SrMgBiI (P-3m1)
functional: r²SCAN+rVV10
average volume per atom: 36.8 A^3/atom

Sc3ZrC2NH2 (R3m)
functional: DFT-r2SCAN
average volume per atom: 11.4 A^3/atom

W2Mo2Si8H (Cmm2), ISPIN = 1
functional: DFT-r2SCAN
average volume per atom: 12.6 A^3/atom

V3(PO4)2 (Cmce)
functional: r²SCAN+U
average volume per atom: 10.3 A^3/atom

BaSrSc2Rh4 (P4/mmm)
functional: DFT-r2SCAN
average volume per atom: 20.0 A^3/atom

LaTmP2S2 (Pnma)
functional: r²SCAN+rVV10
average volume per atom: 21.0 A^3/atom

Te6S3O20 (Pm)
functional: r²SCAN+D4
average volume per atom: 14.7 A^3/atom

ReAlSi (I4_1/amd)
functional: DFT-r2SCAN
average volume per atom: 13.4 A^3/atom

K2Nb6P3S6 (P6_3/mcm)
functional: DFT-r2SCAN
average volume per atom: 19.6 A^3/atom

Hf12Pb5B6Bi4 (P-62m)
functional: DFT-PBEsol
average volume per atom: 20.8 A^3/atom

Co3Sb4O6F6 (R3)
functional: r²SCAN+U
average volume per atom: 14.4 A^3/atom
lab value: Co3Sb4O6F6 (I-43m): volume = 14.38 Å³/atom (293 K, diffraction)

Y2ThO4ClF (P-3m1)
functional: r²SCAN+rVV10
average volume per atom: 15.8 A^3/atom

SrLaCuTiO6 (Pmma)
functional: r²SCAN+U
average volume per atom: 11.8 A^3/atom

AgV2O6 (P-1)
functional: r²SCANh
average volume per atom: 11.6 A^3/atom

Li6ZnGe3Te2S8 (C2)
functional: r²SCAN+rVV10
average volume per atom: 21.5 A^3/atom

MgAs2O6 (Pbcn)
functional: DFT-HSE06
average volume per atom: 12.8 A^3/atom

Nb2Mo2O11 (Imm2)
functional: r²SCAN+rVV10
average volume per atom: 13.1 A^3/atom

Pd2W4O11Te2 (I4/mmm)
functional: DFT-r2SCAN
average volume per atom: 16.3 A^3/atom

BiO2 (bismuth dioxide) (Pna2_1)
functional: r²SCAN+rVV10
average volume per atom: 14.5 A^3/atom
lab value: BiO2 (P21/m): volume = 23.80 Å³/atom (298 K, diffraction)

CaCu2SiS4 (I-42m)
functional: r²SCAN+rVV10
average volume per atom: 19.2 A^3/atom

Cu2CdSiS4 (C2/m)
functional: r²SCAN+rVV10
average volume per atom: 19.7 A^3/atom
lab value: Cu2CdSiS4 (Pmn21): volume = 19.24 Å³/atom (diffraction)

GeTeO4 (P21/m)
functional: r²SCAN+D4
average volume per atom: 14.4 A^3/atom

Sr3Be2O3Te2 (R32)
functional: DFT-HSE06
average volume per atom: 22.7 A^3/atom

Ca3SnTe4 (Pm-3m)
functional: r²SCAN+rVV10
average volume per atom: 31.9 A^3/atom